DFT results

At the DFT-PBEsol level, ordered Ga0.5Al0.5Sb (P3m1) (remark: without LO-TO splitting) shows a highest optical phonon frequency at Γ of 316 cm⁻¹.
According to PBE+D3(BJ), HfZrS2Se2 (P-3m1) (-2% biaxial strain in the (0001) plane) has a lattice strain perpendicular to the (0001) planes of 0.898 %.
According to DFT-r2SCAN, Be2Cr (Fd-3m) (at 9 GPa) has a unit-cell edge length a of 5.844 Å, a density of 4.661 g/cm³, a mean nearest-neighbour (NN) spacing of 2.185 Å and an avg. NN distance at the Cr site (16 neighbors) of 2.450 Å. In experiments on Be2Cr (P63/mmc) at ambient pressure, the density is 4.34 g/cm³ (X-ray density).
According to rev-vdW-DF2, Pb4 Se1 Sn1 Te4 (R3m) has a volume of 34.4 Å³ per atom.
At the DFT-PBEsol level, an ultrathin sheet of ordered TiTe1.5S0.5 (in-plane ε_xx = ε_yy = -1.5%) (remark: doubtful) shows an E_vac − E_F of 4.96 eV.
At the DFT-PBE level, Mo3Fe3Al2C2 (P-4m2) (at 2 GPa) shows a net magnetization of 0.50 Bohr magnetons per atom.
At the DFT-PBEsol level, ZnSiN2 (P3m1) (remark: without LO-TO splitting) shows a highest optical phonon frequency at Γ of 999 cm⁻¹.
At the PET-MAD-S 1.6 (machine-learned potential) level, MoVC2 (Pmma) (+1% biaxial strain in the (010) plane) shows a volume of 10.1 Å³ per atom.
According to revPBE, CsCl-type cesium hydride (Pm-3m) (applied [110]–[001] shear of +1.5%) has an orientationally averaged effective hole mass (harmonic average) of 0.538 m_e.
At the DFT-PBE level, Al2 Co1 Pt1 (P4/mmm) shows a computed E_g of 0.00 eV.
According to rigid-ion Morse (force field), Sn3GeO8 (Pmm2) has a relative energy E_rel (reference: Immm ordering) of 4.738 meV/atom.
At the RPBE level, Li2AgAl (Fm-3m) shows a density of states within about 0.2 eV of the Fermi energy of 0.322 states/eV per atom, a Fermi-surface average of v_F of 10.20 10⁵ m/s, a shear modulus (VRH average) of 20.05 GPa, a Young's modulus (Voigt–Reuss–Hill average) of 51.82 GPa, a C11 of 47.57 GPa and a C12 of 38.59 GPa.
At the HSEsol level, Hf1 S3 Sn1 (Pnma) (uniaxial strain ∥ [010]: -2%) shows a computed direct band gap of 1.419 eV.
At the DFT-PBE level, gallium(III) phosphide (GaP) shows an average high-frequency dielectric constant of 10.65, a mean long-wavelength refractive index of 3.264 and a birefringence (n_e − n_o) of 0.000. As measured, it has an electronic permittivity of 9.1 (300 K) and a refractive index of 3.3 (300 K).
According to PET-OMat-S (machine-learned potential), Ir1 Ru4 W1 (Amm2) (uniaxial strain ∥ [100]: -2.4%) has a volume of 14.1 Å³ per atom.
According to DFT-PBE, C1 Ge3 (R3m) has a softest optical mode frequency at q = 0 (negative if unstable) of 80.78 cm⁻¹.
At the PBE0@PBE level, rubidium hydride (RbH) (Fm-3m) (with the lattice vectors of CsH) shows a computed E_g of 4.58 eV. Measurements on unstrained RbH (Fm-3m) find a band gap of 4.91 eV (powder, optical transmission).
At the revPBE level, Au1 Pt1 (Pm-3m) shows a density of states within about 0.2 eV of the Fermi energy of 0.710 states/eV per atom and a Fermi-surface average of v_F of 4.839 10⁵ m/s.
At the rev-vdW-DF2 level, Cl2 In1 P2 V1 (Pm) (+0.5% isotropic strain within the (100) plane) shows a net magnetization of 0.33 Bohr magnetons per atom.
At the DFT-PBEsol level, Al6 Ga1 N7 (R3m) (+1.5% isotropic strain within the (0001) plane) shows a volume of 10.9 Å³ per atom.
According to DFT (LDA), Au1 Ba1 F1 Te1 (P4/nmm) has an orientationally averaged effective hole mass (harmonic average) of 0.351 m_e.
According to MACE-MPA-0 (machine-learned potential), ordered Sn0.5Ge0.5Sb2Te4 (C2/m) (-0.8% isotropic strain within the (100) plane) has a volume of 31.1 Å³ per atom.
At the PW91 level, Pb3 S1 Se2 (Immm) (+2.4% isotropic strain within the (001) plane) shows a computed E_g of 0.39 eV.
According to LDA+U, LiBaBiTeO6 (F-43m) has a computed E_g of 1.73 eV.
At the SevenNet-l3i5 (machine-learned potential) level, tetragonal silicon disulfide (uniaxial strain ∥ [100]: -1.5%) shows a strain energy of 0.570 meV/atom and a uniaxial normal stress (compression negative) of -0.523 GPa.
At the PET-OMAD-S (machine-learned potential) level, ordered Hf0.25Zr0.5Ti0.25O2 (C222) (+3% biaxial strain parallel to (001), zero out-of-plane strain) shows a strain energy of 26.72 meV/atom and an average in-plane stress (tensile positive) of 10.17 GPa.
At the revPBE level, a sheet of PtTe2 (+4% biaxial strain in its plane) shows an E_vac − E_CBM of 4.15 eV.
At the DFT-PBE level, Ba2 Ni6 P6 Sr1 (Immm) shows a largest local spin magnetic moment μ_spin of 0.000 μ_B.
At the DFT (LDA) level, Ba3 In2 O6 (I4/mmm) (uniaxial strain ∥ [001]: +1.2%) shows a computed direct band gap of 1.490 eV.
At the MACE-MPA-0 (machine-learned potential) level, CaP6 (Pm-3m) shows a volume of 24.8 Å³ per atom.
According to DFT-r2SCAN, manganese(II) sulfide (MnS) (R-3m) (-3.6% isotropic strain within the (0001) plane) has a net magnetization of 0.00 Bohr magnetons per atom.
According to rSCAN, Ta3VN4O4 (Cm) (remark: doubtful) has an electron effective mass of 1.93 m_e.